Computed values

ZrTaWMo [Pm] | TM (remark: doubtful: it includes the strain energy of another functional's geometry) | E_f: 0.07 eV per atom
TaTiPd2 [P4mm] | r2SCAN+SOC | calculated electronic band gap: 0.00 eV
γ-TaNO, (001) biaxial strain, ε = -2.4% | CHGNet 0.3.0+D3(BJ) (machine-learned potential) | average volume per atom: 13.1 Å^3/atom; vs measured: unstrained TaNO (C2/m): volume = 13.51 Å³/atom (diffraction)
MgZn3S2Se2 [R3m], -1% uniaxial strain along [0001] | r2SCAN+D3(BJ) | strain energy: 0.722 meV per atom | uniaxial tensile stress (negative in compression): -1.068 GPa
CuGaSTe [I212121] | PBEsol | average volume per atom: 22.3 Å^3/atom
TaVCN [P63mc] | MACE-MPA-0 (machine-learned potential) | lowest zone-center optical phonon frequency (negative if imaginary): 46.36 1/cm
MgZnS2 [R3m] | WC (remark: doubtful: it includes the strain energy of another functional's geometry) | E_f: -1.12 eV per atom
ZrSc7Sb4 [I-42m] | r2SCAN+SOC | D(E) averaged from about 0.4 eV below to about 0.4 eV above EF: 0.781 states/eV per atom
CaCuAsN [P4/nmm] | HSE06 | single-crystal elastic constant C33: 219.8 GPa | single-crystal elastic constant C44: 54.08 GPa | Poisson's ratio (Voigt–Reuss–Hill average): 0.281 | polycrystalline longitudinal sound velocity: 5.507 km s⁻¹ | isotropic aggregate VS: 3.040 km s⁻¹ | Debye temperature from elastic wave velocities: 402.2 K
TiIrHgAl [F-43m] | SCAN | average volume per atom: 15.7 Å^3/atom
SrCa2Te3 [P-3m1] | PBEsol | K0: 39 GPa
MgTaPt2 [Pmm2] | PBEsol | E_f: -0.70 eV per atom
In3BN4 [P-43m] | LDA | average volume per atom: 12.1 Å^3/atom
SO2 [P212121], strained +4.5% in shear between [001] and [010] | r2SCAN+D4 | strain energy: 0.973 meV per atom | tangential stress: 0.408 GPa
CdInAsS [R3m] | PET-OMAD-S (machine-learned potential) | lowest zone-center optical phonon frequency (negative if imaginary): 39.73 1/cm
Pb5SnS4Se2 [P-3m1], (11-20) biaxial strain, ε∥ = +2.4%, ε⊥ = 0 | PBEsol | strain energy: 10.76 meV per atom | mean in-plane stress σ∥ (positive = tensile): 2.726 GPa
VWP2 [P-3m1] | r2SCAN-L | average volume per atom: 14.0 Å^3/atom
MoSi [Pm-3m] | HSE06 | E_f: -0.02 eV per atom
LaCo2B2 [Fddd] | PBEsol | electrical resistivity at 300 K: 31.5 μΩ-cm; vs measured: LaCo2B2 (I4/mmm): resistivity = 70 μΩ cm (polycrystal, 300 K, DC four-probe)
TiNiAl2 [P4/mmm] | r2SCAN | ρ: 4.772 g/cm³ | mean nearest-neighbour distance: 2.693 Å | unit cell dimension a: 3.852 Å | c: 3.764 Å | mean bond length between the Ni site and its 12 nearest neighbours: 2.703 Å
Ta2PdSb3 [P-4m2] | LDA | D(E) averaged from about 0.4 eV below to about 0.4 eV above EF: 0.575 states/eV per atom
Y2ScInN4 [Pmm2], uniaxial strain ∥ [001]: -3.6%, transverse dimensions constant | MACE-MPA-0+D3(BJ) (machine-learned potential) | strain energy: 19.55 meV per atom | uniaxial tensile stress (negative in compression): -13.38 GPa
BaAg2Al [R-3m] | vdW-DF3-opt2 | E_f: -0.26 eV per atom
K2SnCd2Te4 [C2/m] | PBEsol | calculated lowest direct bandgap: 1.149 eV